Calculated properties

manganese cadmium silicide (Mn2CdSi) (P4/mmm, #123)
functional: r2SCAN meta-GGA
magnetic moment: 1.4 μB per atom

Co-Pt compound CoPt3 (I4/mmm, #139)
functional: WC
magnetic moment: 0.7 μB per atom
experimental value: Co0.25Pt0.75 (Pm-3m): saturation moment per atom 0.7 μB

Mn4Rh4BiSb3 (P-43m)
functional: TM
magnetic moment: 1.1 μB per atom

Y2Co2Cu (Immm)
functional: AM05
magnetic moment: 0.1 μB per atom

Mo1 S3 Te1 Zr1 (P3m1, #156), at 4 gigapascals
functional: r2SCAN+D3(BJ)
magnetic moment: 0.1 μB per atom

manganese antimonide (MnSb2) (Pnnm, #58)
functional: optB86b-vdW
magnetic moment: 0.3 μB per atom

strontium lanthanum iron oxide (Sr2LaFeO6) (Fm-3m, #225), at the lattice parameters of Ba2LaFeO6
functional: GGA-PBEsol
magnetic moment: 0.3 μB per atom

sodium manganese antimonide (NaMnSb) (P4/nmm, #129)
functional: DFT-LDA
magnetic moment: 0.0 μB per atom

calcium vanadium oxide (Ca2VO3) (Immm, #71), under uniaxial strain of +1.6% in the [010] direction, other dimensions fixed
functional: r2SCAN+D3(BJ)
magnetic moment: 0.0 μB per atom

MnRh2Al3 (P4/mmm), +0.75% biaxial strain in the (001) plane
functional: optB88-vdW
magnetic moment: 0.3 μB per atom

iron cobalt boride (FeCoB2) (Imm2, #44), at the lattice parameters of FeRuB2
functional: HSE06 hybrid DFT
magnetic moment: 0.8 μB per atom

La-Eu-Pd-Au compound LaEuPd6Au4 (Immm, #71)
functional: GGA-PBEsol
magnetic moment: 0.6 μB per atom

Pd-Ni compound PdNi5 (Cmmm, #65)
functional: GGA-PBEsol
magnetic moment: 0.6 μB per atom

zirconium vanadium niobium nitride (ZrV2NbN4) (P4/mmm, #123)
functional: r2SCAN meta-GGA
remark: not the ground state
magnetic moment: 0.5 μB per atom

Nb-Co-Ni-Al compound NbCoNiAl (F-43m, #216), at 3 gigapascals
functional: GGA-PBEsol
magnetic moment: 0.2 μB per atom

iron cobalt boride (Fe3CoB2) (Fmm2, #42)
functional: GGA-PBEsol
magnetic moment: 1.0 μB per atom

SrIrFeB2 (I-4m2)
functional: vdW-DF
magnetic moment: 0.2 μB per atom

Ba1 Co1 O8 S2 (C2/m, #12)
functional: GGA-PBEsol
magnetic moment: 0.2 μB per atom

rhombohedral LaFeO3 (R-3c, #167)
functional: r2SCAN-L
magnetic moment: 0.8 μB per atom
experimental value: LaFeO3 (orthorhombic perovskite, Pnma): saturation moment per atom 0.0088 μB (single crystal, in a saturating field, weak ferromagnetic moment of canted antiferromagnet)

Fe-Ru-In compound Fe2RuIn3 (P4/mmm, #123)
functional: GGA-PBEsol
magnetic moment: 0.6 μB per atom

FeSb2 (I4/mcm)
functional: AM05
magnetic moment: 0.6 μB per atom

Br1 Co1 I3 Zn1 (P1, #1)
functional: SCAN0
magnetic moment: 0.5 μB per atom

Fe2Sb2O7 (C2/m)
functional: GGA-PBEsol
remark: not the ground state
magnetic moment: 0.7 μB per atom

Br5 Cl1 Cs2 Ru1 (I4mm, #107)
functional: r2SCAN meta-GGA
magnetic moment: 0.2 μB per atom